DFT results

rocksalt indium monotelluride, +1% strain applied along the [110] axis / DFT-LDA / calculated band gap: 0.00 eV; vs observed: unstrained InTe (I4/mcm): band gap 0.22 eV (polycrystal, optical absorption)
Co$_{2}$CuNi$_{2}$Al$_{5}$ (space group Amm2) / PET-OMat-S (machine-learned potential) / bulk modulus: 155 GPa
BaLaPt4 (space group F-43m) / DFT (PBEsol) / lowest optical phonon at the zone centre (negative if imaginary): 73.25 cm⁻¹
Ba$_{2}$Au$_{6}$MgTl$_{5}$ (space group Pm) / AM05 (remark: doubtful: it includes the strain energy of another functional's geometry) / formation energy: -0.30 eV per atom